Calculated properties

| Formula | Symmetry | measured | Functional | Calculated electronic band gap [eV] |
|---|---|---|---|---|
| ordered LiSn₀.₅Si₀.₅S₂ | I-42m, no. 121 | - | HSE | 2.5 |
| SrAcIn | P6₃/mmc, no. 194 | - | r²SCAN | 0.0 |
| Ga3AlP4 | P-43m | - | HSE | 2.3 |
| Sr₃Sc(BO₃)₃ | R-3, no. 148 | - | HSE | 6.7 |
| Cs₅AsS₄Cl₂ | Amm2, no. 38 | - | HSEsol | 3.4 |
| CaFe₄Al₈ | I4/mmm, no. 139 | - | r²SCAN | 0.0 |
| Sr2ZnO3 | C2/c | - | HSE | 4.2 |
| Ca₃ZnGe₂ | Pnma, no. 62 | - | HSE | 0.0 |
| NaBa₃SbO₆ | R-3c, no. 167 | - | r²SCAN+rVV10 | 3.7 |
| LiHf₂₀Ag₃Sn₁₂ | P-31m, no. 162 | - | r²SCAN | 0.0 |
| Cu₉SbAs₂S₁₂ | I-42m, no. 121 | - | HSE | 1.1 |
| InPO₄·H₂O | P-1, no. 2 | - | HSE | 5.5 |
| ZnIn₄P₄S | R3m, no. 160 | - | DD-r²SCANH with spin-orbit coupling | 1.5 |
| hexagonal GaTe | P6₃/mmc, no. 194 | GaTe (P63/mmc): smallest direct gap 1.45 eV (film, optical transmission) | rev-vdW-DF2 | 0.0 |
| ordered MgTe₀.₇₅Se₀.₂₅ | P-4m2, no. 115 | - | HSE | 3.0 |
| LuTiO₃Br | C2/m, no. 12 | - | DD-r²SCANH with spin-orbit coupling | 4.8 |
| AsSe₂ | C2, no. 5 | - | HSE | 1.6 |
| NaCaLuF₆ | P3, no. 143 | - | HSE | 9.8 |
| AgBiGeTe₃ | Imm2, no. 44 | - | r²SCAN+rVV10 | 0.0 |
| Hf₂GeSb₃ | P-4m2, no. 115 | - | r²SCAN+rVV10 | 0.0 |
| K₃V₃O₈ | P-3m1, no. 164 | - | HSE | 2.7 |
| Zn₂SiO₄ | I-42d, no. 122 | Zn2SiO4 (willemite, R-3): band gap 5.4 eV | r²SCAN | 3.4 |
| Mo2TeSe3 | P21/m | Mo2TeSe3 (alloy, P63/mmc): optical gap 1.42 eV (1 layer, photoluminescence peak) | HSE | 1.2 |
| MnPtBe₂ | Fm-3m, no. 225 | - | r²SCAN | 0.0 |
| Ag₂MgSnSeS₃ | Cm, no. 8 | - | HSE | 1.4 |
| monoclinic BaMo₂TeO₉ | - | - | HSE | 4.0 |
| GaN | - | band gap 3.39 eV (300 K) | r²SCANh | 3.1 |
| ordered ZnSe₀.₈S₀.₂ | R3m, no. 160 | ZnSe0.8S0.2 (P63mc): band gap 2.84 eV (nanostructure, UV-vis absorption edge) | DD-r²SCANH with spin-orbit coupling | 2.8 |
| Al₁₀Si₂O₁₉ | Pm, no. 6 | - | r²SCAN | 4.7 |
| Sn₂Sb₂Te₅ | P-3m1, no. 164 | - | HSE | 0.4 |
| Y₃Sn₄ | Cmcm, no. 63 | - | r²SCAN | 0.0 |
| Ba₇MgNb₁₆O₄₈ | Fmm2, no. 42 | - | r²SCANh | 3.6 |